First-principles data

We ran B3PW91 on Ga3 In3 P4 Sb2 in Cm, #8 ((001) biaxial strain, ε = +1.6%) and found that its calculated smallest direct gap is 0.987 eV.

We ran PBE0-1/3 on aluminium tantalate in F-43m, #216 and found that its calculated smallest direct gap is 7.979 eV.

When Hf3 O8 Zr1 in P-4m2, #115 (-2.25% equibiaxial strain in (100), other strain components zero) is calculated with HSE06 hybrid DFT, the calculated smallest direct gap is 6.069 eV.

We ran M06-SX on BAlPSb in R3m and found that its calculated smallest direct gap is 2.262 eV.

When Al1 Ga1 Mg3 Se6 in R3m, #160 (uniaxially strained by -1.5% along [1-100]) is calculated with HSE06+D3(BJ), the calculated smallest direct gap is 0.542 eV.

When I6 La1 Rb3 in C2/m, #12 is calculated with HSE06 hybrid DFT, the calculated smallest direct gap is 4.549 eV.

We ran HSE06 hybrid DFT on BaSe3 in P-421m (+3.6% uniaxial strain along [100]) and found that its calculated smallest direct gap is 1.834 eV. Experimentally, unstrained BaSe3 (P-421m) has a smallest direct gap of 1.7 eV (powder, optical absorption edge).

When As2 Ge2 S2 Te3 in R3m, #160 is calculated with HSE06 hybrid DFT, the calculated smallest direct gap is 0.452 eV.

When Ag3 S1 Se3 Ta1 in R3m, #160 is calculated with rSCAN, the calculated smallest direct gap is 2.340 eV.

We ran WC on In1 N3 Sc2 in C2/m, #12 and found that its calculated smallest direct gap is 1.036 eV.

When half-Heusler ZrPtPb (keeping the ZrPtSn lattice) is calculated with HSE06 hybrid DFT, the calculated smallest direct gap is 2.104 eV.

When Cs1 In1 S2 in C2/c, #15 is calculated with r²SCAN+SOC, the calculated smallest direct gap is 3.003 eV.

We ran DD-r²SCANH on LiNbO3-type magnesium metatitanate (uniaxially strained by -1% along [0001]) and found that its calculated smallest direct gap is 5.784 eV. Experiment gives unstrained MgTiO3 (R-3) a band gap of 3.7 eV (298 K).

We ran DFT-LDA on TlCdRhCl6 in P312 (-0.5% biaxial strain in the (10-10) plane) and found that its calculated smallest direct gap is 1.607 eV.

We ran GW (G0W0@HSE06) on Al1 Ga1 S2 Se1 in Cm, #8 and found that its calculated smallest direct gap is 3.724 eV.

When ZnTe in P6422 (-1.2% biaxial strain in the (11-20) plane) is calculated with HSE06 hybrid DFT, the calculated smallest direct gap is 1.267 eV, the energy relative to the unstrained cell is 2.431 meV/atom and the mean in-plane stress, positive in tension is -1.256 GPa. When unstrained ZnTe (F-43m) is measured, the band gap is 2.39 eV (2 K).

We ran r²SCAN+D3(BJ) on Cl2 I1 Na1 in C2/c, #15 ((001) biaxial strain, ε = +1%) and found that its calculated smallest direct gap is 1.963 eV.

When Mg2Cd3ZnTe6 in C222 is calculated with HSE06 hybrid DFT, the calculated smallest direct gap is 2.133 eV.

When Li2CdSnS4 in I-42m (-1.5% biaxial strain in the (001) plane) is calculated with DFT (PBEsol), the calculated smallest direct gap is 1.873 eV. As measured, unstrained Li2CdSnS4 (Pmn21) has an optical gap of 3.26 eV (diffuse-reflectance spectroscopy).

We ran r²SCAN+D4 on Al3 Ga4 P3 Sb4 in R3m, #160 (+6.75% shear, axes [0001] and [1-100]) (remark: doubtful: the gap is so narrow that the bands may be crossed or inverted) and found that its calculated smallest direct gap is 0.069 eV.

We ran r²SCAN50 on La1 Na2 S3 Sc1 Se1 in Pm, #6 ((010) biaxial strain, ε = +1%) and found that its calculated smallest direct gap is 5.347 eV, its energy relative to the unstrained cell is 1.432 meV/atom and its mean in-plane stress, positive in tension is 0.966 GPa.

We ran r2SCAN meta-GGA on NbIrSn in F-43m (-1.6% biaxial strain in the (001) plane) and found that its calculated smallest direct gap is 1.223 eV.

We ran DFT-LDA on Ba4O3 in P-43m (remark: doubtful: the gap is so narrow that the bands may be crossed or inverted) and found that its calculated smallest direct gap is 0.297 eV.

We ran r2SCAN meta-GGA on Al2 Ga3 P2 Sb3 in R3m, #160 (+1% equibiaxial strain in (0001), other strain components zero) and found that its calculated smallest direct gap is 0.571 eV.

We ran DFT-LDA on Al2 As1 P1 in Pmc2_1, #26 (under 4 GPa pressure) and found that its calculated smallest direct gap is 1.643 eV.

We ran HSE06 hybrid DFT on Mg2 P4 Si1 Sn1 in I-4, #82 and found that its calculated smallest direct gap is 2.329 eV.

When In1 N3 Sc1 Y1 in Imm2, #44 ((001) biaxial strain, ε = -0.5%) is calculated with RS-DDH, the calculated smallest direct gap is 2.390 eV.

We ran HSE06 hybrid DFT on Bi1 Lu2 O6 Sb1 in R3, #146 ((0001) biaxial strain, ε = +0.5%) and found that its calculated smallest direct gap is 4.230 eV.

We ran DFT (PBEsol) on Be3HgTe4 in P-43m (+3% biaxial strain in the (110) plane) and found that its calculated smallest direct gap is 0.771 eV.

We ran HSE06 hybrid DFT on CsCl-type magnesia and found that its calculated smallest direct gap is 5.264 eV. As measured, MgO (Fm-3m) has a band gap of 7.7 eV (direct, optical).

When Al2 As3 Na6 P1 in Cm, #8 is calculated with DSH, the calculated smallest direct gap is 2.284 eV.

When Si11 Sn3 in I-4m2, #119 is calculated with HSE06 hybrid DFT, the calculated smallest direct gap is 0.474 eV.